{"compound": "Hf-Zr-Fe-Cu compound HfZr3Fe4Cu2", "space_group": "P1, triclinic", "method": "r2SCAN+rVV10", "atomic volume [Å³/atom]": 15.2}
{"compound": "Sc2O3 (scandium(III) oxide)", "space_group": "R-3c, rhombohedral", "method": "PBEsol", "atomic volume [Å³/atom]": 11.5, "observed": "Sc2O3 (Ia-3): volume = 11.80 Å³/atom (diffraction)"}
{"compound": "molybdenum cobalt phosphide (MoCoP)", "space_group": "Pnma, orthorhombic", "method": "SevenNet-l3i5 (machine-learned potential)", "atomic volume [Å³/atom]": 12.2}
{"compound": "CoCu6", "space_group": "R-3m", "method": "PBEsol", "atomic volume [Å³/atom]": 11.2}
{"compound": "HgSe", "space_group": "Pmn21", "method": "PET-OMat-S (machine-learned potential)", "atomic volume [Å³/atom]": 28.7, "observed": "HgSe (F-43m): volume = 28.15 Å³/atom (diffraction)"}
{"compound": "Zn-Ga-Al compound Zn2Ga2Al3", "space_group": "C2/m, monoclinic", "method": "MACE-MPA-0 (machine-learned potential)", "atomic volume [Å³/atom]": 16.7}
{"compound": "AgAsS", "space_group": "Pnma, orthorhombic", "method": "PBEsol", "atomic volume [Å³/atom]": 22.7}
{"compound": "Sr3CaAu2P2", "space_group": "Cm", "method": "PET-OMat-S (machine-learned potential)", "atomic volume [Å³/atom]": 31.1}
{"compound": "Ir-Cu compound Ir8Cu", "space_group": "I4/mmm, tetragonal", "method": "PET-OMat-S (machine-learned potential)", "atomic volume [Å³/atom]": 14.3}
{"compound": "Mg2CdY3Au2Ag", "space_group": "Amm2, orthorhombic", "method": "HSE06", "atomic volume [Å³/atom]": 23.0}
{"compound": "Li2YLuF8", "space_group": "I-4", "method": "PET-MAD-S 1.6+D3(BJ) (machine-learned potential)", "atomic volume [Å³/atom]": 11.5}
{"compound": "antiperovskite Sr3SnO", "space_group": "Pm-3m, cubic", "method": "MACE-MPA-0 (machine-learned potential)", "atomic volume [Å³/atom]": 27.5}
{"compound": "yttrium aluminum niobium oxide (YAlNb2O8)", "space_group": "C2, monoclinic", "method": "r2SCAN", "atomic volume [Å³/atom]": 10.8}
{"compound": "Ho-In compound HoIn3", "space_group": "Pm-3m, cubic", "method": "PBEsol", "atomic volume [Å³/atom]": 23.7, "observed": "volume = 23.91 Å³/atom (diffraction)"}
{"compound": "Ta-V-Nb compound Ta3V3Nb", "space_group": "R-3, rhombohedral", "method": "r2SCAN", "atomic volume [Å³/atom]": 16.0}
{"compound": "La-Pt-Cu-In compound La3Pt2CuIn3", "space_group": "P-62m, hexagonal", "method": "PBEsol", "atomic volume [Å³/atom]": 23.0}
{"compound": "HfSi2C3", "space_group": "Imm2", "method": "HSE06", "atomic volume [Å³/atom]": 12.0}
{"compound": "yttrium gallium antimonide (Y6GaSb2)", "space_group": "P-62m, hexagonal", "method": "r2SCAN", "atomic volume [Å³/atom]": 28.0}
{"compound": "Ti-Ru-Rh-Zn compound TiRuRhZn", "space_group": "P4mm, tetragonal", "method": "r2SCAN", "atomic volume [Å³/atom]": 13.9}
{"compound": "Rb8K4AsP3", "space_group": "Imm2", "method": "HSE06", "atomic volume [Å³/atom]": 39.3}
{"compound": "yttrium iron iridium silicide (YFeIrSi2)", "space_group": "I-4m2, tetragonal", "method": "PBEsol", "atomic volume [Å³/atom]": 15.4}
{"compound": "In2HfCl2Br4", "space_group": "C2/m", "method": "PBEsol", "atomic volume [Å³/atom]": 29.6}
{"compound": "tin platinum tantalum telluride (SnPtTa4Te12)", "space_group": "P-1, triclinic", "method": "r2SCAN+D3(BJ)", "atomic volume [Å³/atom]": 28.0}
{"compound": "Ta3In", "space_group": "P4/mmm", "method": "HSE06", "atomic volume [Å³/atom]": 18.7}
{"compound": "potassium manganese hydride (K2MnH6)", "space_group": "Fm-3m, cubic", "method": "r2SCAN+rVV10", "atomic volume [Å³/atom]": 14.6}
{"compound": "Ba-Mg-Cd compound Ba4Mg3Cd", "space_group": "Im-3m, cubic", "method": "r2SCAN", "atomic volume [Å³/atom]": 40.9}
{"compound": "CsZn4PAs2", "space_group": "P4/mmm", "method": "N12", "atomic volume [Å³/atom]": 21.8}
{"compound": "SrLaBiZrO6", "space_group": "R3, rhombohedral", "method": "r2SCAN", "atomic volume [Å³/atom]": 16.0}
{"compound": "Ba2LaN2", "space_group": "C2/m", "method": "r2SCAN+D3(BJ)", "atomic volume [Å³/atom]": 27.1}
{"compound": "Co4W2Si3Ge", "space_group": "Amm2, orthorhombic", "method": "SevenNet-l3i5 (machine-learned potential)", "atomic volume [Å³/atom]": 12.8}
{"compound": "Cs2SCl4Br2", "space_group": "I4/mmm", "method": "PET-OMat-S (machine-learned potential)", "atomic volume [Å³/atom]": 34.1}
{"compound": "Ru-Cu-Ni compound RuCu6Ni2", "space_group": "Immm, orthorhombic", "method": "PBEsol", "atomic volume [Å³/atom]": 11.4}